Simulation summary

Crystal	Symmetry	System	Theory	Remark	E_f [eV per atom]	experimental value
AgCo3CuAl3	P4mm	-	hybrid DFT (HSE06)	doubtful: it includes the strain energy of another functional's geometry	-0.15	-
Hg3Zn3Se4Te2	Cm	-	hybrid DFT (HSE06)	-	-0.50	-
Sr4Hf3RuO12	P4/mmm	-	BEEF-vdW	doubtful: it includes the strain energy of another functional's geometry	-3.03	-
VMoGe3As	Cm	-	DFT-PBEsol	-	-0.23	-
monoclinic Zr2Ti2Ge3	C2/m	-	PET-OMat-S (machine-learned potential)	-	-0.36	-
Sc2FeIn	P4/mmm	-	OFR2	-	-0.33	-
cubic BaZrO3	Pm-3m	started as P4/mbm	MACE-MPA-0 (machine-learned potential)	-	-3.38	formation enthalpy = -1780 kJ/mol, or -3.689 eV/atom (298 K, Barin's thermochemical tables)
RaPdCl6	R-3m	-	DFT-PBEsol	-	-1.24	-
SrCaCu2F8	I422	-	SevenNet-0 (machine-learned potential)	-	-2.72	-
monoclinic C10H4Sb2S2	P21/c	-	r²SCAN+D4	-	0.41	-
orthorhombic WMoIrRh	Pmmm	-	RPA@r²SCAN	-	-0.25	-
MgCd2Sc6Ga3	C2/m	-	r²SCAN+SOC	-	-0.46	-
trigonal VMo2S4Te2	P3m1	-	r²SCAN+D3(BJ)	-	-0.75	-
Ir5NiGe4	Pm	-	DFT (r2SCAN)	doubtful: it includes the strain energy of another functional's geometry	-0.06	-
monoclinic Ru2Nb2C3	C2/m	-	DFT (r2SCAN)	-	-0.22	-
L21 TiRu2Al	-	-	DFT (r2SCAN)	-	-0.84	-
triclinic Mn3Fe6Ni4Pd2	P-1	-	DFT (r2SCAN)	doubtful	0.04	-
hexagonal Mn4ZnGaC2	P-6m2	-	DFT-PBEsol	doubtful: two programs disagree under PBEsol	-0.16	-
NbMnCoPt	Pmmm	-	PET-OMat-S (machine-learned potential)	-	-0.32	-
tetragonal BeMnO2	I-42d	-	TM	not the ground state	-1.99	-
tetragonal CaBeZn2S4	I-42m	-	DFT (r2SCAN)	-	-1.27	-
monoclinic Co2Ni2IrAl5	P2/m	-	DFT (r2SCAN)	-	-0.72	-
V2CrMo	P4/mmm	-	RPA@r²SCAN	-	-0.05	-
SrMgLa2O5	Immm	-	DFT (r2SCAN)	-	-3.33	-